Simulation summary

Calculations on tetragonal GeS2 (space group I-42d) with GGA-PBE yield a mean atomic volume of 25.1 Å³/atom. In the lab, GeS2 (I-42d) shows a volume of 22.88 Å³/atom (diffraction).